Simulation summary

LDA+U run on ScCuO₂ in C2/m finished: volume per atom = 12.1 Å³/atom; vs expt.: ScCuO2 (P63/mmc): volume 12.79 Å³/atom (250 K, diffraction)
optB86b-vdW run on BaTiNiAs₂ in I4̄m2 finished: formation enthalpy = -0.94 eV atom⁻¹